PBEsol gives CdSiCS (P3m1) (-1.5% uniaxial strain along [0001]) a mean transverse strain of 0.349 %.

WC gives NaSc₂LiO₄ (C2/m) an energy of formation of -3.09 eV/atom.

PBEsol gives AgAuSn (I4/mmm) a volume of 19.7 Å³/atom.

PBE+D3(BJ) gives NaAuF₄ (sodium tetrafluoroaurate) (I4/mcm) (remark: doubtful) a mean electron mass of 2.48 m_e.

HSE06@PBE predicts that InAl₃N₄ (P3m1) (-0.5% biaxial strain in the (0001) plane) has a theoretical smallest direct gap of 2.549 eV.

PBE predicts that HfMoO₅ (Pm) (-3% biaxial strain in the (001) plane) has a theoretical band gap of 1.03 eV.

PBE predicts that RbAu (rubidium auride) (Pm3̄m) has a density of 6.336 g/cm³, a mean distance to the nearest neighbour of 3.636 Å, a lattice constant a of 4.199 Å and a mean distance from the Rb site to its 8 nearest neighbours of 3.636 Å. In experiments on it, the density is 6.78 g/cm³ (CsCl type) and a = 4.098 Å (single crystal, single-crystal structure refinement).

r2SCAN+D3(BJ)-ATM predicts that AlBNP (P3m1) has a bulk modulus of 179 GPa.

PBE predicts that BAlSb₂ (P4̄m2) (+1.2% uniaxial strain along [110]) has a volume of 24.2 Å³/atom.

LDA gives GaAlAs₂ (P3m1) an elastic constant C33 of 158.9 GPa, an elastic constant C44 of 33.30 GPa, a Poisson's ratio (Hill average) of 0.269, a Vickers hardness (empirical estimate) of 6.259 GPa, a longitudinal speed of sound in a polycrystal of 5.354 km/s and a transverse speed of sound in a polycrystal of 3.009 km/s.

PBEsol gives AuSi₄ (Ccce) (at 2.5 GPa) a longest distance from Si to its first shell of neighbours of 2.572 Å and a change in volume of -2.074 %.

r²SCAN predicts that SnSiO₄ (F4̄3m) has a volume of 22.1 Å³/atom.

r²SCAN predicts that Zr₂V₃W₄Mo (Cmm2) has a longest distance from V to its first shell of neighbours of 3.149 Å.

LAK gives ZrTiSi₂ (Pmmm) (at 12 GPa) a density of states within about 0.2 eV of the Fermi level of 0.419 states/eV per atom and a mean Fermi velocity of 5.857 10⁵ m/s.

PET-OMAD-S (machine-learned potential) gives CdZn₂O₃ (P6₃mc) (+0.8% uniaxial strain along [0001]) (remark: without LO-TO splitting) a top optical phonon of 566 cm-1.

HSE06@PBE gives BaSrLaRuO₆ (R3) (-4.5% biaxial strain in the (0001) plane) a net moment of 0.30 μB/atom.

MACE-MPA-0 (machine-learned potential) predicts that BaCaZr₂O₆ (P4/mmm) (on the lattice of BaSrZr2O6) has a lowest optical phonon at the zone centre (negative if imaginary) of -140.6 cm⁻¹.

PET-OMAD-S (machine-learned potential) predicts that Li2InGa2As (P3m1) has an elastic constant C44 of 17.08 GPa.

PBE+D3(BJ) predicts that TaMoSSe₃ (P3m1) (+1% biaxial strain in the (0001) plane) has a volume of 20.2 Å³/atom.

PBEsol gives a two-dimensional (2D) nanosheet of SnPt₂SSe₅ (remark: doubtful) an ionization energy of 5.59 eV.

PBE gives GaYO₃ (R3̄c) (remark: without LO-TO splitting) a top optical phonon of 674 cm-1.

r²SCAN gives hexagonal close-packed zirconium (-3% biaxial strain in the (10-10) plane) a volume of 22.8 Å³/atom. Measurements on unstrained Zr (P63/mmc) find a volume of 23.28 Å³/atom (diffraction).

PBEsol gives Hf2GeSiO8 (I-4m2) an elastic constant C33 of 467.6 GPa, an elastic constant C44 of 95.73 GPa, a Poisson's ratio (Hill average) of 0.307, a longitudinal speed of sound in a polycrystal of 6.956 km/s, a transverse speed of sound in a polycrystal of 3.672 km/s and an elastic Debye temperature of 546.3 K.

PBEsol gives Ge₅Si₉ (Imm2) a lattice constant a of 3.898 Å, a lattice constant b of 3.900 Å, a lattice constant c of 38.58 Å, a density of 3.488 g/cm³ and a mean distance to the nearest neighbour of 2.380 Å.